First-principles data

We ran DFT-r2SCAN on BiPb₂Li₈ [R3̄m] and found that its crystallographic density Dx is 5.40 g/cm^3, its energy relative to the most stable decomposition products is 9 meV/atom, its cohesion energy is 2.34 eV atom⁻¹ and its density of states at the Fermi level is 0.13 per eV per atom. When NiAs-type NiTe [P63/mmc] is calculated with DFT-PBEsol, the crystallographic density Dx is 8.75 g/cm^3 and the density of states at the Fermi level is 0.65 per eV per atom. In the lab, NiTe (P63/mmc) shows a density of 8.5 g/cm³ (NiAs type, X-ray density, X-ray powder diffraction). When OsGd₂O₇ [Pmma] is calculated with DFT-r2SCAN, the volume per atom is 16.2 Å³/atom. We ran DFT-r2SCAN on thortveitite-type In₂Si₂O₇ and found that its modulus of rigidity is 69 GPa and its Young's modulus is 182 GPa. When Bi₂YO₄Cl [P4/mmm] is calculated with r²SCAN+rVV10, the calculated Eg is 1.80 eV. In experiments on Bi2YO4Cl (P4/mmm), the band gap is 2.5 eV (powder, diffuse reflectance). We ran PBE with independent particles and HSE06's gap, where absorption reaches 1 per μm on ScHoS₃ [R32] (gap: HSE06, wavelength: 589, thickness: 500) (remark: by direct transitions alone, 0.28 eV above the indirect gap) and found that its E(α = 1 μm⁻¹) is 3.15 eV. We ran DD-r²SCANH with spin-orbit coupling on Cu₂N₂ICl [Pmn2₁] and found that its DD-r²SCANH Eg(min. direct) − Eg(fundamental) is 0.06 eV. We ran r²SCAN+U on VCo₂O₄ [I4₁/amd] and found that its energy of the lowest non-ferromagnetic order relative to the ferromagnetic state is -25 meV per magnetic atom. When Lu₂CaO₂F₄ [I4/mmm] is calculated with DFT-HSE06, the calculated Eg is 6.26 eV. We ran DFT-r2SCAN on SrI₂ [C2/m] and found that its volume per atom is 58.7 Å³/atom. Measurements on SrI2 (Pbca) find a volume of 41.18 Å³/atom (diffraction). We ran DFT-PBE on AuUSi [P6̄m2] and found that its crystallographic density Dx is 12.39 g/cm^3, its energy relative to the most stable decomposition products is 101 meV/atom, its cohesion energy is 4.87 eV atom⁻¹ and its density of states at the Fermi level is 1.90 per eV per atom. When LuBF₆ [I4̄] is calculated with DFT-r2SCAN, the volume per atom is 12.9 Å³/atom. We ran r²SCAN+rVV10 on Cs2ZnBr4 [Pnma] and found that its crystallographic density Dx is 4.20 g/cm^3, its energy relative to the most stable decomposition products is -18 meV/atom and its cohesion energy is 2.99 eV atom⁻¹. We ran r²SCAN+U on VThO₄ [P4/nmm] and found that its crystallographic density Dx is 7.20 g/cm^3 and its energy relative to the most stable decomposition products is 146 meV/atom. When (H3O)CoBr3 [R3c] (transition: Néel) is calculated with r²SCAN linear response, the paramagnetic Curie temperature θp from linear-response theory is -329 K, the spin-wave bandwidth (linear response) is 59 meV and the spin-wave speed c from linear-response exchange parameters is 26.8 km s⁻¹. When Rb₂Te₃ [Immm] is calculated with DFT-HSE06, the calculated min. direct gap is 1.29 eV. We ran r²SCAN+U on MnNaF₄ [I4₁md] and found that its magnetic moment per atom is 0.67 μB per atom. We ran DFT-r2SCAN on PtPdMn₂ [I4/mmm] and found that its largest site-resolved magnetic moment is 4.08 μ_B, its spontaneous magnetization is 0.00 T, its absolute spin polarisation at the Fermi level is 0.0 % and its energy of the lowest non-ferromagnetic order relative to the ferromagnetic state is -163 meV per magnetic atom. Experiment gives PtPdMn2 (alloy, P4/mmm) an ordered moment of 4.09 μB (for Mn, 296 K, neutron powder diffraction). We ran r²SCAN+U on Fe2CrSbO6 [P1] and found that its volume per atom is 11.0 Å³/atom. When MnGd₂Te₄ [Fd3̄m] is calculated with DFT-r2SCAN, the magnetic moment per atom is 2.71 μB per atom. When Li₂GeF₆ [P3̄1m] is calculated with r²SCAN+rVV10, the crystallographic density Dx is 3.37 g/cm^3, the energy relative to the most stable decomposition products is 77 meV/atom and the cohesion energy is 4.33 eV atom⁻¹. When TiHfF₆ [R3̄] is calculated with r²SCAN+rVV10, the volume per atom is 14.4 Å³/atom. When Cs2SrCaBi2 [Pccm] is calculated with DFT-PBE, the crystallographic density Dx is 4.59 g/cm^3, the energy relative to the most stable decomposition products is -32 meV/atom and the cohesion energy is 2.40 eV atom⁻¹. We ran DFT-PBE on ZnNi₂ZrSb₂ [I4̄2d] and found that its crystallographic density Dx is 7.66 g/cm^3, its cohesion energy is 4.18 eV atom⁻¹ and its density of states at the Fermi level is 0.05 per eV per atom. We ran r²SCAN+rVV10 on Bi₂Au₃K₂Cs [P6₃/mmc] and found that its volume per atom is 33.4 Å³/atom. We ran DFT-PBE on Pt₄Zr [I4/m] and found that its modulus of rigidity is 68 GPa and its Young's modulus is 185 GPa. When BeIr₃B₂ [P6₃/mmc] is calculated with DFT-r2SCAN, the volume per atom is 10.7 Å³/atom. We ran DFT-r2SCAN on Co₂SrAs₂ [I4/mmm] and found that its largest site-resolved magnetic moment is 1.08 μ_B, its spontaneous magnetization is 0.00 T, its absolute spin polarisation at the Fermi level is 0.0 % and its energy of the lowest non-ferromagnetic order relative to the ferromagnetic state is -3.1 meV per magnetic atom. When WMnSr₂O₆ [R3̄] is calculated with DFT-r2SCAN, the calculated min. direct gap is 1.45 eV. When LaSeCl [Pnma] is calculated with DFT-HSE06, the calculated min. direct gap is 2.09 eV. When CrF₄ [I4₁md] is calculated with r²SCAN+U, the crystallographic density Dx is 3.56 g/cm^3 and the energy relative to the most stable decomposition products is 10 meV/atom. Experiment gives CrF4 (amorphous) a density of 2.89 g/cm³. When MoSeS [P3m1] is calculated with r²SCAN+D4, the energy relative to the most stable decomposition products is 11 meV/atom.